1. EuFe2As2 (I4/mmm): PW91 largest spin moment on one atom 6.659 μB; vs observed: ordered moment = 6.8 μB (for Eu, in the orthorhombic phase that it takes on cooling)
2. CsSr2AsCl2 (P-6m2): DFT (PBEsol) density 3.783 g/cm³, mean distance to the nearest neighbour 3.172 Å, lattice constant a 4.388 Å, lattice constant c 11.95 Å, mean distance from the Cs site to its 6 nearest neighbours 3.392 Å
3. CuTaS3 (Pnma), +2.4% biaxial strain parallel to (001): DFT (PBEsol) electron effective mass 1.08 electron masses
4. Nb4SSe7 (P3m1): DFT-LDA (remark: doubtful: it includes the strain energy of another functional's geometry) formation energy -0.95 eV per atom
5. trigonal Se (P3_221), -0.8% biaxial strain parallel to (0001): optB88-vdW volume 25.9 Å³ per atom; vs observed: unstrained Se (P3121): volume = 26.10 Å³/atom (diffraction)
6. Ca4NSbBr2 (I-4m2), P = 3 GPa: optB86b-vdW (remark: doubtful) hole mass (harmonic mean over directions) 0.840 m_e
7. Ti2TaAlC2 (P6_3/mmc), -2.4% biaxial strain parallel to (0001): DFT (PBEsol) density of states within about 0.4 eV of the Fermi level 0.351 states/eV per atom, energy relative to the unstrained cell 18.79 meV/atom, mean in-plane stress, positive in tension -10.28 GPa
8. FeCoPdNi (Pmmm): DFT (PBEsol) lattice constant a 3.561 Å, lattice constant b 3.581 Å, lattice constant c 3.693 Å, density 9.868 g/cm³, mean distance to the nearest neighbour 2.525 Å
9. Mg2Pb (Fm-3m): DFT-LDA (remark: doubtful) density of states within about 0.2 eV of the Fermi level 0.075 states/eV per atom
10. Co5Cu (P-62m), +3.6% uniaxial strain parallel to [1-100]: WC magnetic moment 1.34 μB per atom
11. RuPdGe (P4/nmm): DFT (PBE) theoretical band gap 0.00 eV
12. α-Al2O3 (R-3c), -1.2% biaxial strain in the (0001) plane: DFT (PBE) lowest optical phonon at the zone centre (negative if imaginary) 293.5 cm⁻¹, mean electronic relative permittivity 3.235; vs observed: unstrained Al2O3 (R-3c): electronic permittivity = 3.1 (single crystal, 300 K)
13. NdGeSi (Imma), -4.5% biaxial strain in the (001) plane, other dimensions held: DFT (PBE) magnetic moment 1.15 μB per atom
14. B1 ZrN: r2SCAN meta-GGA bulk modulus 264 GPa; vs observed: bulk modulus = 249 GPa (cubic rocksalt)
15. SiSb (Fm-3m): PET-OMat-S (machine-learned potential) formation energy 0.30 eV per atom
16. CsCl-type PdAl: DFT (PBEsol) longitudinal speed of sound in a polycrystal 5.597 km/s, transverse speed of sound in a polycrystal 2.670 km/s, elastic Debye temperature 369.7 K